First-principles data

| Formula | Symmetry | Case | Theory | Remark | Result | measured |
|---|---|---|---|---|---|---|
| ScBiS2 | P1, no. 1 | - | r2SCAN | - | formation energy -1.44 eV/atom | - |
| Hf2SnS6 | C2/m, no. 12 | - | HSEsol+SOC | - | calculated band gap 1.43 eV | - |
| Na2InYIBr5 | P1 | - | r2SCAN | - | volume 34.6 Å³/atom | - |
| CsI | Fm-3m, no. 225 | - | RPA@r2SCAN | - | energy relative to the CsCl type structure 14.90 meV/atom | - |
| Mg3ZnGe8 | R-3m | - | AM05 | - | density of states within about 0.4 eV of the Fermi level 0.260 states/eV per atom | - |
| In2SSeTe | Cm, no. 8 | - | mTASK | - | hole mass (harmonic mean over directions) 0.801 m_e | - |
| SrCaLa2Rh | P4/mmm, no. 123 | - | MACE-MPA-0 (machine-learned potential) | without LO-TO splitting | highest zone-center phonon frequency 177 cm-1 | - |
| Ta4AlSi | I422 | - | HSE06 | - | lowest optical phonon at the zone centre (negative if imaginary) 103.8 cm⁻¹ | - |
| MgNi2Ga | P4/mmm, no. 123 | - | PBEsol | - | density 7.018 g/cm³; mean distance to the nearest neighbour 2.548 Å; lattice constant a 3.915 Å; lattice constant c 3.264 Å; mean distance from the Ni site to its 12 nearest neighbours 2.622 Å | - |
| CsRb3Sr2Ca2As4 | Fmm2 | - | PBEsol+D3(BJ) | doubtful: it includes the strain energy of another functional's geometry | formation energy -0.82 eV/atom | - |
| hexagonal close-packed Ir | - | (11-20) biaxial strain, ε_∥ = +3.6%, ε_⊥ = 0 | HSE06 | - | calculated band gap 0.00 eV | unstrained Ir (Fm-3m): band gap = 0 eV (a metal, no gap) |
| AlP | Cmc21, no. 36 | - | r2SCAN | - | shear modulus (Hill average) 50.66 GPa; Young's modulus (Hill average) 128.2 GPa; highest zone-centre vibration of the computed cell 439.7 cm⁻¹; Poisson's ratio (Hill average) 0.265; longitudinal speed of sound in a polycrystal 8.217 km/s; transverse speed of sound in a polycrystal 4.645 km/s | - |
| Mg3ZnSi2O8 | Cm | +3% uniaxial strain along [001], other dimensions held | rigid-ion Morse (force field) | without LO-TO splitting | highest zone-center phonon frequency 865 cm-1 | - |
| TiCo3Ga4 | P4/mmm, no. 123 | - | MACE-MPA-0 (machine-learned potential) | without LO-TO splitting | highest zone-center phonon frequency 240 cm-1 | - |
| BaSrCaF6 | Imm2, no. 44 | - | r2SCAN+D3(BJ)-ATM | - | highest zone-centre vibration of the computed cell 352.6 cm⁻¹; energy of mixing from Ba2CaF6 and Sr2CaF6 in the Immm structure 9.686 meV/atom | - |
| SnHfTa2S8 | P2/m, no. 10 | - | rVV10 | - | formation energy -1.08 eV/atom | - |